Computed values

formula & symmetry & system & theory & remark & result & experiment \\
\hline
Mn2CoNiGe2 & P-6m2 & - & PBEsol & - & average volume per atom 11.9 Å³ per atom & - \\
Hf2VCN2 & P3m1 & - & PET-OMAD-S (machine-learned potential) & - & heat of formation -1.42 eV/atom & - \\
sphalerite (zinc monosulfide) & - & - & rev-vdW-DF2 & doubtful: it includes the strain energy of another functional's geometry & relative energy E_rel (reference: R3m structure) -2.90 meV atom⁻¹ & - \\
rhombohedral RbGeI3 & R3m & +3% biaxial strain in the (10-10) plane, other dimensions held & vdW-DF-cx & - & average in-plane normal stress (+ tensile, − compressive) 0.833 GPa & - \\
GaScO3 & P3m1 & - & PBEsol & - & heat of formation -2.62 eV/atom & - \\
hexagonal lithium iodide & - & - & GW (G0W0 from PBEsol) & - & computed electronic band gap 6.48 eV & LiI (P63mc): optical gap = 6.12 eV (film, exciton spectrum) \\
Sr2CuO2I2 & - & ultrathin sheet, biaxially strained in plane by +1% & PBEsol & doubtful & density of states N(E) averaged over approximately EF ± 0.2 eV 0.186 states/eV per atom & - \\
zinc blende cadmium(II) telluride & - & - & PBE & - & isotropic shear modulus μ (Hill approximation) 13.40 GPa; Young's modulus E in the Hill approximation 35.67 GPa; relative energy vs. the wurtzite polymorph -4.25 meV atom⁻¹; Poisson's ratio from the Hill-averaged bulk and shear moduli 0.331; polycrystalline longitudinal sound velocity 3.105 km/s & shear modulus = 14.2 GPa, Young's modulus = 37 GPa (zincblende), Poisson's ratio = 0.41 (zincblende), longitudinal speed of sound = 3.4 km/s (zincblende, 300 K) \\